MACE-MPA-0 (machine-learned potential) run on tetragonal Sb2O2Se (I4/mmm) finished: lowest optical phonon frequency at Γ (imaginary shown as negative) = -90.32 cm-1
hybrid DFT (HSE06) run on orthorhombic NbMo4Si (Amm2) finished: lowest optical phonon frequency at Γ (imaginary shown as negative) = 113.5 cm-1
DFT (PBEsol) run on hexagonal ScLu3Zr2 (P-62m) finished: lowest optical phonon frequency at Γ (imaginary shown as negative) = 78.44 cm-1
DFT (PBEsol) run on PdIn2 (P4/nmm) finished: lowest optical phonon frequency at Γ (imaginary shown as negative) = 16.31 cm-1
PET-OMAD-S (machine-learned potential) run on hexagonal Sc4C2SSe (P-6m2) finished: lowest optical phonon frequency at Γ (imaginary shown as negative) = 109.5 cm-1
hybrid DFT (HSE06) run on orthorhombic YLiSSe (Cmm2) finished: lowest optical phonon frequency at Γ (imaginary shown as negative) = 38.95 cm-1
DFT (r2SCAN) run on rhombohedral Ti2Pt2GeSi (R3m), -2% equibiaxial strain in (0001) finished: lowest optical phonon frequency at Γ (imaginary shown as negative) = 63.37 cm-1, average ε∞ = 16.72, long-wavelength refractive index n∞ averaged over polarisation directions = 4.089
DFT (PBEsol) run on tetragonal HgCN2 (I-42d) finished: lowest optical phonon frequency at Γ (imaginary shown as negative) = 18.58 cm-1, average ε∞ = 4.690, long-wavelength refractive index n∞ averaged over polarisation directions = 2.166, extraordinary minus ordinary refractive index = 0.832
hybrid DFT (HSE06) run on tetragonal AuPt2Zn (I-4m2) (remark: doubtful: differences from other cells or methods may come from unequal k-meshes, smearings or other settings) finished: lowest optical phonon frequency at Γ (imaginary shown as negative) = 89.78 cm-1
DFT (PBEsol) run on V2SiMoC4 (P3m1), -0.5% biaxial strain in the (0001) plane finished: lowest optical phonon frequency at Γ (imaginary shown as negative) = 77.57 cm-1
DFT (PBEsol) run on AgGaSe2 (P-4m2) finished: lowest optical phonon frequency at Γ (imaginary shown as negative) = 38.35 cm-1, κl,avg (300 K) = 1.758 W/mK, κL (⊥ c, 300 K) = 1.926 W/mK, lattice thermal conductivity in the c direction at 300 K = 1.421 W/mK, mean phonon thermal conductivity κph at 300 K, excluding phonon-isotope scattering = 1.766 W/mK [observed: AgGaSe2 (I-42d): thermal conductivity 1 W/(m K) (295 K), thermal conductivity 1.1 W/(m K) (single crystal, in the basal plane), thermal conductivity 1 W/(m K) (single crystal, along c)]
DFT (PBEsol) run on trigonal Cd5MgS5Se (P3m1) finished: lowest optical phonon frequency at Γ (imaginary shown as negative) = 25.42 cm-1, κl,avg (300 K) = 8.817 W/mK, κL (⊥ c, 300 K) = 9.927 W/mK, mean phonon thermal conductivity κph at 300 K, excluding phonon-isotope scattering = 9.125 W/mK
PET-MAD-S 1.6 (machine-learned potential) run on rhombohedral YInH6 (R-3m) finished: lowest optical phonon frequency at Γ (imaginary shown as negative) = -375.5 cm-1
MACE-MPA-0 (machine-learned potential) run on tetragonal SrCuSi3 (I4mm) finished: lowest optical phonon frequency at Γ (imaginary shown as negative) = 121.1 cm-1
DFT (PBEsol) run on orthorhombic Ga4NAs3 (Pmm2), using the Ga4NP3 cell parameters finished: lowest optical phonon frequency at Γ (imaginary shown as negative) = 51.68 cm-1
SOGGA run on tetragonal In5As4Sb (I-4m2), +2.4% uniaxial strain parallel to [001] finished: lowest optical phonon frequency at Γ (imaginary shown as negative) = 34.49 cm-1